Formula; Space group; Case; experiment; Method; Remark; Volume [Å³ per atom]
Ti2TaNbSi2Ge2; Pmm2; 1 + 1 superlattice; -; DFT (PBE); -; 16
WVO4; Pnc2; -; -; DFT (PBEsol); doubtful; 10
antiperovskite Mn3GaC; Pm-3m; -; volume = 11.83 Å³/atom (diffraction); DFT (LDA); -; 10
Cu6GaSn; P-3m1; m/n superlattice, m = 2, n = 2; -; SevenNet-0 (machine-learned potential); -; 14
CuNiInSb; Pm; m/n superlattice, m = 1, n = 1; -; DFT (PBEsol); -; 17
In4Ga2Sb3As3; Pmn2_1; m/n superlattice, m = 2, n = 2; -; DFT (LDA); -; 28
Mo; Im-3m; -; volume = 15.57 Å³/atom (diffraction); DFT (r2SCAN); -; 16
kesterite-type Cu2ZnSnSe4; -; -; Cu2ZnSnSe4 (I-42m): volume = 22.93 Å³/atom (diffraction); PW91; -; 24